Computed values

Q: What does r2SCAN meta-GGA give for K2MoGe2 [R-3]?
A: The maximum on-site magnetic moment is 0.63 Bohr magnetons, the magnetization is 0.00 T, the magnitude of the spin polarisation P at the Fermi energy is 0.0 % and the magnetic energy difference ΔE = E_other − EFM (lowest-energy other order) is -30 meV per magnetic atom.

Q: What does GW (G0W0 from r²SCAN) give for Cs2LiAlAs2 [Ibam] (start: r²SCAN)?
A: The calculated energy gap is 2.59 eV.

Q: What does r²SCAN, for the best-conducting or the mean polarisation give for TiReTc [P3m1, no. 156] (remark: above a zero of ε1 at 0.59 eV that is too damped to count)?
A: The energy of the first plasmon for the polarisation of highest conductivity or averaged over polarisations is 15.58 eV.

Task: estimate the r2SCAN meta-GGA result for KTaO2(OH)2 [Ama2].
Answer: crystal density 5.48 g/cm^3, decomposition energy ΔEd (compound minus competing phases) 21 meV/atom and cohesive energy per atom 5.31 eV/atom

Q: What does r2SCAN meta-GGA give for AcPdH3 [Pm-3m, no. 221]?
A: The crystal density is 9.09 g/cm^3, the decomposition energy ΔEd (compound minus competing phases) is 97 meV/atom, the cohesive energy per atom is 3.44 eV/atom and the density of states at the Fermi energy is 0.18 per eV per atom.

Task: estimate the r2SCAN meta-GGA result for RhS2 [Pa-3, no. 205].
Answer: volume per atom 15.8 Å³ per atom
Measurements on RhS2 (Pa-3) find a volume of 14.40 Å³/atom (diffraction).

Q: What does r²SCAN+D4 give for LiAgC2 [P-6m2, no. 187]?
A: The net magnetization is 0.00 μB per atom.

Task: estimate the r²SCAN+rVV10 result for KWO2N [Pbcm].
Answer: E_form -1.78 eV/atom

Q: What does r2SCAN meta-GGA give for SrScS2 [R-3m, no. 166]?
A: The crystal density is 3.75 g/cm^3, the decomposition energy ΔEd (compound minus competing phases) is 89 meV/atom, the cohesive energy per atom is 5.14 eV/atom and the density of states at the Fermi energy is 0.45 per eV per atom.

Q: What does r²SCAN+rVV10 give for RbAu3Te2 [P-3m1, no. 164]?
A: The static dielectric constant ε0 is 13.2.

Q: What does r²SCAN+rVV10 give for LuPb2 [I4/mmm, no. 139]?
A: The net magnetization is 0.00 μB per atom.

Q: What does a fit to the RPA's screening (on r²SCAN's bands) give for CsRbBr5Cl [Pmn21, no. 31]?
A: The inverse screening length μ is 1.17 Å⁻¹.